CoMnB2 in Amm2, no. 38
functional: PET-OMat-S (machine-learned potential)
formation energy from the elements: -0.40 eV atom⁻¹

ordered Hg0.5Mg0.5Se0.25S0.25Te0.5 in Pmm2, no. 25
functional: PW91
formation energy from the elements: -0.69 eV atom⁻¹

WNiO4 in Cmmm, no. 65, ferromagnetic
functional: LDA
remark: doubtful: it includes the strain energy of another functional's geometry
formation energy from the elements: -1.86 eV atom⁻¹
experiment: WNiO4 (monoclinic, P2/c): formation enthalpy = -1128.8 kJ/mol (298 K)

MgMn6Sn6 in P6/mmm
functional: RPBE
remark: doubtful: it includes the strain energy of another functional's geometry
formation energy from the elements: 0.04 eV atom⁻¹

SiO2 in P213, no. 198
functional: PBE
formation energy from the elements: -2.80 eV atom⁻¹
experiment: SiO2 (phase not stated): formation enthalpy = -910.9 kJ/mol, or -3.147 eV/atom (298 K)

WSnS2Se2 in P2/m, no. 10
functional: MS2
remark: doubtful: it includes the strain energy of another functional's geometry
formation energy from the elements: -0.31 eV atom⁻¹

B2 GaRu in Pm-3m, no. 221
functional: PET-OMat-S (machine-learned potential)
formation energy from the elements: -0.25 eV atom⁻¹
experiment: formation enthalpy = -70.8 kJ/mol (powder, high-temperature direct synthesis calorimetry)

Mn17Gd2C3 in R-3m, no. 166
functional: PBE+U
formation energy from the elements: -0.07 eV atom⁻¹